Simulation summary

| Formula | Space group | System | Functional | Remark | Formation energy [eV per atom] | experimental value |
|---|---|---|---|---|---|---|
| Mg2CdZn2CuO6 | Cm | - | PBE | - | -1.57 | - |
| MnRbTe₂ | No. 119 | - | PET-OMat-S (machine-learned potential) | - | -0.49 | - |
| ordered Hf₀.₂₅Ti₀.₇₅O₂ | No. 21 | - | PBEsol | - | -3.27 | - |
| Ti6CN5 | P2/m | - | PBEsol | - | -1.80 | - |
| Bi₂GeTe₄ | No. 160 | 2D sheet, 1-layer | r2SCAN | doubtful: it includes the strain energy of another functional's geometry | -0.16 | - |
| HfSrTe₆ | No. 38 | - | LDA | doubtful: it includes the strain energy of another functional's geometry | -0.66 | - |
| S₄SnV | No. 10 | - | MACE-MPA-0 (machine-learned potential) | doubtful: it includes the strain energy of another functional's geometry | -0.51 | - |
| hexagonal lanthanum bromide | No. 176 | - | PBEsol | - | -2.20 | formation enthalpy = -208 kcal/mol (298 K) |
| L12 InLa₃ | - | - | r2SCAN | - | -0.39 | - |
| ordered Zr₀.₅Ti₀.₅O₂ | No. 12 | - | PBEsol | - | -3.30 | ZrTiO4 (alloy, Pbcn): formation enthalpy = -2024 kJ/mol (298.15 K, oxide-melt solution calorimetry) |
| STe₂Zr₃ | No. 155 | - | PBE | - | -1.05 | - |
| GaAl4As5 | Cm | - | MACE-MPA-0 (machine-learned potential) | - | -0.46 | - |
| tetragonal barium tetrafluorostannate | - | - | SevenNet-0 (machine-learned potential) | doubtful: it includes the strain energy of another functional's geometry | -3.07 | - |
| ordered Mg₀.₅Cd₀.₅Cr₂Se₄ | No. 216 | - | PBE | doubtful: it includes the strain energy of another functional's geometry | -0.65 | - |
| AgAuAs2O6 | C2/c | - | r²SCAN+D3(BJ)-ATM | doubtful: it includes the strain energy of another functional's geometry | -0.81 | - |
| NbMo2WSe8 | Pmm2 | - | rVV10 | - | -0.61 | - |
| ordered CdS₀.₂₅Se₀.₇₅ | No. 8 | - | PET-OMAD-S (machine-learned potential) | - | -0.58 | - |
| NaCl-type silver chloride | - | - | PW91 | - | -0.55 | formation enthalpy = -127 kJ/mol (298.15 K) |
| ordered Sn₀.₂₅Si₀.₂₅Ge₀.₅O₂ | No. 3 | - | PBE | doubtful: it includes the strain energy of another functional's geometry | -1.76 | - |
| W4SeTe7 | Pm | sheet, 1 layer | PET-MAD-S 1.6 (machine-learned potential) | doubtful: it includes the strain energy of another functional's geometry | -0.14 | - |
| CaO₆PbTi₂ | No. 121 | - | MACE-MPA-0 (machine-learned potential) | - | -2.85 | - |
| ordered Hf₀.₅Zr₀.₅SeTe | No. 10 | - | r2SCAN | doubtful: it includes the strain energy of another functional's geometry | -1.27 | - |
| L12 FeNi₃ | - | - | PBE | - | -0.09 | - |
| AlCu₂Ti | No. 99 | - | PW91 | doubtful: it includes the strain energy of another functional's geometry | -0.20 | - |
| Sn2SiGe7 | Cm | - | MACE-MPA-0 (machine-learned potential) | - | 0.05 | - |
| wurtzite BeO | P63mc | - | PBEsol | - | -2.85 | formation enthalpy = -609.4 kJ/mol (298 K) |
| Li₄GeO₄ (lithium orthogermanate) | No. 63 | - | PBE | - | -2.02 | - |
| ellisite (Tl3AsS3) | R3m | - | PW91 | doubtful: it includes the strain energy of another functional's geometry | -0.31 | - |
| Al₂CoCu | No. 123 | - | r2SCAN | doubtful: it includes the strain energy of another functional's geometry | -0.40 | - |
| Al₃C₃In | No. 187 | - | MACE-MPA-0 (machine-learned potential) | - | 0.27 | - |
| ordered Sb₂Se₁.₅Te₁.₅ | No. 12 | - | rev-vdW-DF2 | - | -0.19 | - |
| AuCuSn₂ | No. 164 | - | PBEsol | doubtful: it includes the strain energy of another functional's geometry | -0.12 | - |